Computed values

Experiment gives Na3Sb (P63/mmc) a band gap of 1.1 eV (hexagonal, n-type photocathode).
Task: estimate the GW (G₀W₀@PBE) result for hexagonal Na3Sb [P63/mmc].
Answer: computed energy band gap 1.04 eV

Task: estimate the DFT-r2SCAN result for Cr4GaSe8 [F-43m] (on the lattice of Mo4GaSe8).
Answer: computed energy band gap 0.00 eV

Measurements on In3AlP4 (alloy, P63mc) find a band gap of 2.05 eV (nanostructure, 300 K, cathodoluminescence).
Q: What does DFT-PBE give for In3AlP4 [Amm2]?
A: The computed energy band gap is 0.93 eV.

Q: What does DFT-r2SCAN give for C1 O2 [P3_121]?
A: The computed energy band gap is 6.99 eV.